Computed values

SrLi<sub>2</sub>O<sub>2</sub> (space group I4<sub>1</sub>/amd, No. 141) / vdW-DF2 / volume: 14.4 Å³ per atom
ordered Zr<sub>0.5</sub>Ti<sub>0.5</sub>O<sub>2</sub> (space group Pmma, No. 51), (2,2) superlattice / r²SCAN / volume: 11.7 Å³ per atom
MoPtSi (space group Pnma) / GGA-PBEsol / volume: 14.3 Å³ per atom
rock-salt mercury sulfide (space group Fm-3m, No. 225) / WC / volume: 20.4 Å³ per atom [expt.: HgS (F-43m): volume 25.05 Å³/atom (diffraction)]
ZrHf<sub>2</sub>Se (space group Cmcm, No. 63) / MACE-MPA-0 (machine-learned potential) / volume: 20.3 Å³ per atom
BaSrCaSnO (space group Pmmm, No. 47), (1,1) superlattice / SG4 / volume: 26.9 Å³ per atom
ZrPtCuIn (space group P4<sub>2</sub>/mmc, No. 131) / optPBE-vdW / volume: 17.9 Å³ per atom
YZn2AlGa (space group Pma2), 2 + 2 superlattice / GGA-PBEsol / volume: 17.7 Å³ per atom
MnP-type zirconium monotelluride / GGA-PBEsol / volume: 23.6 Å³ per atom [expt.: volume 24.20 Å³/atom (293 K, diffraction)]
TiTaWCo (space group F-43m, No. 216) / r2SCAN+rVV10 / volume: 14.8 Å³ per atom
GeHfO<sub>3</sub> (space group R3m, No. 160) / HSE / volume: 13.9 Å³ per atom
Ta3W3Au2 (space group R-3), 2 + 2 superlattice / GGA-PBEsol / volume: 16.6 Å³ per atom
TaMoIrRh (space group Pmmm, No. 47) / PET-OMat-S (machine-learned potential) / volume: 15.4 Å³ per atom
Nb<sub>2</sub>CoIrSi<sub>2</sub> (space group P-4m2, No. 115), (1,1) superlattice / PET-OMat-S (machine-learned potential) / volume: 16.3 Å³ per atom
Sc<sub>2</sub>AuTl (space group P4/mmm, No. 123) / HSE / volume: 21.3 Å³ per atom
YBiIn<sub>2</sub>O<sub>6</sub> (space group P-3m1, No. 164), (1,1) superlattice / MACE-MPA-0 (machine-learned potential) / volume: 15.1 Å³ per atom
La2Pt2CuAuZn4 (space group P-4m2), 1 + 1 superlattice / GGA-PBEsol / volume: 18.9 Å³ per atom
Sc2SiSe (space group Cmcm) / r²SCAN / volume: 19.2 Å³ per atom
ordered ZrSnS<sub>2</sub>Se<sub>1.5</sub>Te<sub>0.5</sub> (space group P3m1, No. 156), (4,4) superlattice / r2SCAN+D3(BJ) / volume: 25.0 Å³ per atom
W2Rh4CuNi (space group P4/mmm), 1 + 1 superlattice / PET-OMat-S (machine-learned potential) / volume: 13.8 Å³ per atom
ordered InSe<sub>0.5</sub>S<sub>0.5</sub> (space group P4/mmm, No. 123), (1,1) superlattice / HSE12s / volume: 23.6 Å³ per atom
Hf<sub>2</sub>Fe<sub>3</sub>As<sub>2</sub> (space group R3m, No. 160) / GGA-PBEsol / volume: 14.1 Å³ per atom
YRh (space group P63/mmc) / r²SCAN / volume: 22.1 Å³ per atom [expt.: YRh (Pm-3m): volume 19.77 Å³/atom (diffraction)]
Ti<sub>2</sub>As (space group I4/mmm, No. 139) / r²SCAN / volume: 15.9 Å³ per atom
SrPbBr (space group R-3m) / GGA-PBEsol / volume: 33.3 Å³ per atom
CaCoRuSiGe (space group P4mm), 2 + 2 superlattice / SevenNet-l3i5 (machine-learned potential) / volume: 16.9 Å³ per atom
In<sub>4</sub>AlBP<sub>2</sub>Bi<sub>4</sub> (space group C222, No. 21), (2,2) superlattice / GGA-PBEsol / volume: 29.1 Å³ per atom
ZrMoMgC (space group P63mc) / r²SCAN / volume: 16.5 Å³ per atom
YNi<sub>4</sub>In (space group F-43m, No. 216) / GGA-PBEsol / volume: 14.0 Å³ per atom
Ti2C (space group P-3m1) / r²SCAN / volume: 13.3 Å³ per atom
MgIr<sub>2</sub>Sn<sub>2</sub> (space group Pmmn, No. 59) / MACE-MPA-0 (machine-learned potential) / volume: 19.1 Å³ per atom
CuRuAl2 (space group P4/mmm), 2 + 2 superlattice / PET-OMat-S (machine-learned potential) / volume: 13.5 Å³ per atom